Q: What does PBEsol give for Ba4Te3O (space group Pm-3m)?
A: The v_t (polycrystal) is 1.968 km s⁻¹ and the Debye temperature from elastic constants is 193.6 K.

Q: What does PBEsol give for AuHfTi (space group P-3m1) (remark: doubtful)?
A: The room-temperature resistivity is 100.3 micro-ohm cm.

Q: What does HSE06 give for InHgZrHf (space group I4/mmm) (at 15 GPa)?
A: The cell volume per atom is 19.1 Å³/atom.

Q: What does GW (G0W0 from r2SCAN) give for ordered Ga0.25Al0.75N (space group P-43m)?
A: The calculated VBM–CBM gap is 4.92 eV.
As measured, Ga0.25Al0.75N (alloy, wurtzite, P63mc) has a band gap of 5.25 eV (film, 300 K, deep-UV photoluminescence).